DFT-PBEsol predicts that Ge2Ru6Si (space group P-6) has an a-axis lattice constant of 6.137 angstrom, a lattice constant c of 3.818 angstrom, a density ρ of 10.40 g cm⁻³, an average nearest-neighbor distance ⟨dNN⟩ of 2.404 angstrom, a shortest bond length from Ru to its first coordination sphere of 2.316 angstrom and a longest Ru–X distance (X = first-shell neighbor) of 2.986 angstrom.
DFT-PBEsol predicts that Ca2O6PtTi (space group C2/m) (-0.5% (010) biaxial strain) has an a-axis lattice constant of 9.836 angstrom, a b lattice parameter of 3.062 angstrom, a lattice constant c of 7.311 angstrom, a density ρ of 6.322 g cm⁻³, an average nearest-neighbor distance ⟨dNN⟩ of 2.042 angstrom and a shortest bond length from Ti to its first coordination sphere of 1.916 angstrom.
Experimentally, ReW3 (A15, Pm-3n) has a = 5.018 Å (film). DFT-PBEsol predicts that ReW3 (space group Pm-3n) has an a-axis lattice constant of 4.997 angstrom, a density ρ of 19.64 g cm⁻³, an average nearest-neighbor distance ⟨dNN⟩ of 2.572 angstrom, a shortest bond length from W to its first coordination sphere of 2.499 angstrom and a longest W–X distance (X = first-shell neighbor) of 3.060 angstrom.
DFT-r2SCAN gives Cr2O2Se (space group I41md) (P = 4.5 GPa) an a-axis lattice constant of 5.530 angstrom, a lattice constant c of 8.985 angstrom, a density ρ of 5.197 g cm⁻³, an average nearest-neighbor distance ⟨dNN⟩ of 1.990 angstrom and a ⟨dNN⟩ (Cr site, 3-fold coordination) of 1.886 angstrom.
DFT-PBEsol gives AlCoGaPd (space group P4mm) (P = 6 GPa) an a-axis lattice constant of 2.848 angstrom, a lattice constant c of 6.113 angstrom, a density ρ of 8.774 g cm⁻³, an average nearest-neighbor distance ⟨dNN⟩ of 2.481 angstrom, a shortest bond length from Ga to its first coordination sphere of 2.438 angstrom and a longest Ga–X distance (X = first-shell neighbor) of 2.848 angstrom.
DFT-PBE predicts that ordered Na0.5Li0.5Si (space group Imm2) (P = 1.5 GPa) has an a-axis lattice constant of 4.475 angstrom, a b lattice parameter of 6.893 angstrom, a lattice constant c of 6.269 angstrom, a density ρ of 1.479 g cm⁻³, an average nearest-neighbor distance ⟨dNN⟩ of 2.494 angstrom and a shortest bond length from Na to its first coordination sphere of 2.812 angstrom.
DFT-PBE predicts that ordered W0.5Mo0.5N (space group P3m1) (+0.75% (11-20) biaxial strain) has an a-axis lattice constant of 2.949 angstrom, a lattice constant c of 6.403 angstrom, a density ρ of 10.69 g cm⁻³, an average nearest-neighbor distance ⟨dNN⟩ of 2.006 angstrom, a shortest bond length from W to its first coordination sphere of 1.996 angstrom and a longest W–X distance (X = first-shell neighbor) of 2.085 angstrom.
DFT-PBEsol gives GeSc2Se2Te2 (space group Imm2) an a-axis lattice constant of 5.595 angstrom, a b lattice parameter of 5.690 angstrom, a lattice constant c of 11.12 angstrom, a density ρ of 5.399 g cm⁻³, an average nearest-neighbor distance ⟨dNN⟩ of 2.694 angstrom and a shortest bond length from Sc to its first coordination sphere of 2.606 angstrom.
DFT-PBEsol gives ordered Ta0.2Nb0.8N (space group P-6m2) (+0.5% (0001) biaxial strain) an a-axis lattice constant of 2.947 angstrom, a lattice constant c of 14.27 angstrom, a density ρ of 9.632 g cm⁻³, an average nearest-neighbor distance ⟨dNN⟩ of 2.219 angstrom, a shortest bond length from Nb to its first coordination sphere of 2.219 angstrom and a longest Nb–X distance (X = first-shell neighbor) of 2.227 angstrom.
DFT-PBE predicts that AlGa2O6Sc (space group Cm) (+0.75% (100) biaxial strain) has an a-axis lattice constant of 11.31 angstrom, a b lattice parameter of 3.084 angstrom, a lattice constant c of 6.502 angstrom, a density ρ of 4.698 g cm⁻³, an average nearest-neighbor distance ⟨dNN⟩ of 1.904 angstrom and a shortest bond length from Ga to its first coordination sphere of 1.839 angstrom.
DFT-PBE gives Sc2TiSiO7 (space group Cm) an a-axis lattice constant of 6.465 angstrom, a b lattice parameter of 8.772 angstrom, a lattice constant c of 5.002 angstrom, a density ρ of 3.326 g cm⁻³, an average nearest-neighbor distance ⟨dNN⟩ of 1.790 angstrom and a lattice angle β of the conventional cell of 102.1 degrees.
PBE+D3(BJ) predicts that NbS3TeW (space group P3m1) (-2% (0001) biaxial strain) has an a-axis lattice constant of 3.164 angstrom, a lattice constant c of 12.89 angstrom, a density ρ of 7.439 g cm⁻³, an average nearest-neighbor distance ⟨dNN⟩ of 2.495 angstrom, a shortest bond length from Te to its first coordination sphere of 2.889 angstrom and a longest Te–X distance (X = first-shell neighbor) of 2.889 angstrom.
DFT-PBE gives ordered TiNb0.5Ta0.5Si2 (space group Pmmm) (+0.8% (010) biaxial strain) an a-axis lattice constant of 3.605 angstrom, a b lattice parameter of 4.519 angstrom, a lattice constant c of 7.598 angstrom, a density ρ of 6.464 g cm⁻³, an average nearest-neighbor distance ⟨dNN⟩ of 2.602 angstrom and a shortest bond length from Si to its first coordination sphere of 2.584 angstrom.
When CaS (Fm-3m) is measured, a = 5.69 Å (powder, X-ray diffraction) and the density is 2.58 g/cm³ (oldhamite, specific gravity). DFT-r2SCAN predicts that rock-salt CaS (space group Fm-3m) has an a-axis lattice constant of 5.704 angstrom, a density ρ of 2.582 g cm⁻³, an average nearest-neighbor distance ⟨dNN⟩ of 2.852 angstrom, a shortest bond length from Ca to its first coordination sphere of 2.852 angstrom and a longest Ca–X distance (X = first-shell neighbor) of 2.852 angstrom.
PBE+U gives Ba2Fe3NaO6 (space group Fmmm) an a-axis lattice constant of 8.713 angstrom, a b lattice parameter of 11.70 angstrom and a lattice constant c of 14.71 angstrom.
DFT-PBE predicts that ordered CuTa0.5Nb0.5S3 (space group Pmc21) (uniaxially strained by -0.8% along [010]) has an a-axis lattice constant of 3.520 angstrom, a b lattice parameter of 11.89 angstrom, a lattice constant c of 9.654 angstrom, a density ρ of 4.878 g cm⁻³, an average nearest-neighbor distance ⟨dNN⟩ of 2.291 angstrom and a shortest bond length from Ta to its first coordination sphere of 2.298 angstrom.
When KBe2BO3F2 (R32 layered structure) at ambient pressure is measured, a = 4.429 Å (300 K, synchrotron powder XRD). When KBe2BO3F2 (R32) at ambient pressure is measured, the density is 2.41 g/cm³ (single crystal). DFT-PBEsol gives KBe2BO3F2 (space group R32) (at 5 GPa) an a-axis lattice constant of 4.424 angstrom, a lattice constant c of 15.79 angstrom, a density ρ of 2.864 g cm⁻³, an average nearest-neighbor distance ⟨dNN⟩ of 1.569 angstrom, a shortest bond length from F to its first coordination sphere of 1.502 angstrom and a longest F–X distance (X = first-shell neighbor) of 1.502 angstrom.
DFT-PBE predicts that CdPbTi2 (space group Pmmm) (+1.5% (001) biaxial strain) has an a-axis lattice constant of 3.131 angstrom, a b lattice parameter of 4.300 angstrom, a lattice constant c of 6.027 angstrom, a density ρ of 8.502 g cm⁻³, an average nearest-neighbor distance ⟨dNN⟩ of 2.956 angstrom and a shortest bond length from Pb to its first coordination sphere of 3.013 angstrom.
In experiments on unstrained HfO2 (phase not stated), the density is 10.108 g/cm³ (X-ray diffraction). DFT-PBE predicts that OII-hafnium dioxide (+2% (010) biaxial strain) has an a-axis lattice constant of 5.664 angstrom, a b lattice parameter of 3.280 angstrom, a lattice constant c of 6.634 angstrom, a density ρ of 11.34 g cm⁻³, an average nearest-neighbor distance ⟨dNN⟩ of 2.159 angstrom and a shortest bond length from Hf to its first coordination sphere of 2.141 angstrom.
DFT-PBEsol gives CHf2N (space group R-3m) an a-axis lattice constant of 3.219 angstrom, a lattice constant c of 15.76 angstrom, a density ρ of 13.49 g cm⁻³ and an average nearest-neighbor distance ⟨dNN⟩ of 2.271 angstrom.
DFT-PBEsol gives Mn3PtTe4 (space group C2/m) (FM spin arrangement) an a-axis lattice constant of 13.21 angstrom, a b lattice parameter of 4.105 angstrom, a lattice constant c of 7.332 angstrom, a density ρ of 8.707 g cm⁻³, an average nearest-neighbor distance ⟨dNN⟩ of 2.735 angstrom and a lattice angle β of the conventional cell of 123.4 degrees.
DFT-PBEsol gives GaInNSb (space group R3m) (uniaxially strained by -2.4% along [0001]) an a-axis lattice constant of 3.904 angstrom, a lattice constant c of 19.30 angstrom, a density ρ of 6.266 g cm⁻³, an average nearest-neighbor distance ⟨dNN⟩ of 2.175 angstrom, a shortest bond length from Sb to its first coordination sphere of 2.552 angstrom and a longest Sb–X distance (X = first-shell neighbor) of 2.810 angstrom.
DFT-PBE gives C5Ta3W2 (space group Immm) an a-axis lattice constant of 3.127 angstrom, a b lattice parameter of 4.434 angstrom, a lattice constant c of 15.73 angstrom, a density ρ of 14.78 g cm⁻³, an average nearest-neighbor distance ⟨dNN⟩ of 2.208 angstrom and a shortest bond length from W to its first coordination sphere of 2.200 angstrom.
Experimentally, Cs2HgF4 (I4/mmm) at ambient pressure has a = 4.625 Å (single crystal, single-crystal diffraction). DFT-r2SCAN gives Cs2HgF4 (space group I4/mmm) (at 2 GPa) an a-axis lattice constant of 4.563 angstrom, a lattice constant c of 14.37 angstrom, a density ρ of 6.021 g cm⁻³, an average nearest-neighbor distance ⟨dNN⟩ of 2.434 angstrom and a mean first-shell distance ⟨R⟩ for the Cs site of 2.840 angstrom.
Measurements on MgTiO3 (ilmenite, R-3) at ambient pressure find a = 5.052, c = 13.893 Å (298 K). Measurements on MgTiO3 (rhombohedral, R-3) at ambient pressure find a density of 3.84 g/cm³. DFT-PBEsol predicts that geikielite (magnesium titanium trioxide) (space group R-3) (P = 3 GPa) has an a-axis lattice constant of 5.029 angstrom, a lattice constant c of 13.76 angstrom, a density ρ of 3.973 g cm⁻³, an average nearest-neighbor distance ⟨dNN⟩ of 1.893 angstrom, a shortest bond length from Ti to its first coordination sphere of 1.858 angstrom and a longest Ti–X distance (X = first-shell neighbor) of 2.084 angstrom.
DFT-r2SCAN predicts that an ultrathin sheet of titanium(III) oxybromide has an a-axis lattice constant of 3.377 angstrom, a b lattice parameter of 4.024 angstrom, an average nearest-neighbor distance ⟨dNN⟩ of 2.203 angstrom and a geometric thickness (center to center of the outermost atoms) of 5.185 angstrom.
DFT-PBE gives COZr2 (space group R-3m) an a-axis lattice constant of 3.288 angstrom, a lattice constant c of 16.32 angstrom, a density ρ of 6.864 g cm⁻³ and an average nearest-neighbor distance ⟨dNN⟩ of 2.305 angstrom.
DFT-PBEsol gives LaSnZn (space group Ima2) (uniaxially strained by -1.6% along [010]) an a-axis lattice constant of 4.656 angstrom, a b lattice parameter of 7.897 angstrom, a lattice constant c of 8.195 angstrom, a density ρ of 7.120 g cm⁻³, an average nearest-neighbor distance ⟨dNN⟩ of 2.784 angstrom and a shortest bond length from Zn to its first coordination sphere of 2.510 angstrom.
DFT-PBEsol gives CSi3 (space group P3m1) (P = 4.5 GPa) an a-axis lattice constant of 3.292 angstrom, a lattice constant c of 17.74 angstrom, a density ρ of 2.880 g cm⁻³, an average nearest-neighbor distance ⟨dNN⟩ of 1.997 angstrom, a shortest bond length from Si to its first coordination sphere of 1.884 angstrom and a longest Si–X distance (X = first-shell neighbor) of 2.320 angstrom.
In experiments on unstrained ZrOS (phase not stated), the density is 4.87 g/cm³. DFT-PBEsol gives tetragonal zirconium oxide sulfide (space group P4/nmm) (uniaxially strained by +1% along [110]) an a-axis lattice constant of 3.583 angstrom, a lattice constant c of 6.311 angstrom, a density ρ of 5.709 g cm⁻³, an average nearest-neighbor distance ⟨dNN⟩ of 2.357 angstrom, a shortest bond length from S to its first coordination sphere of 2.712 angstrom and a longest S–X distance (X = first-shell neighbor) of 3.008 angstrom.
DFT-PBE predicts that ordered Sn0.5Si0.5O2 (space group C2) (uniaxially strained by +0.5% along [010]) has an a-axis lattice constant of 9.130 angstrom, a b lattice parameter of 5.297 angstrom, a lattice constant c of 9.173 angstrom, a density ρ of 3.157 g cm⁻³, an average nearest-neighbor distance ⟨dNN⟩ of 1.768 angstrom and a shortest bond length from Sn to its first coordination sphere of 1.951 angstrom.
DFT-PBE predicts that ordered Al1.5In0.5NAs (space group P3m1) (P3m1 atomic arrangement with 22% mixed pairs) has an a-axis lattice constant of 3.692 angstrom, a lattice constant c of 12.13 angstrom, a density ρ of 4.332 g cm⁻³ and an average nearest-neighbor distance ⟨dNN⟩ of 2.092 angstrom.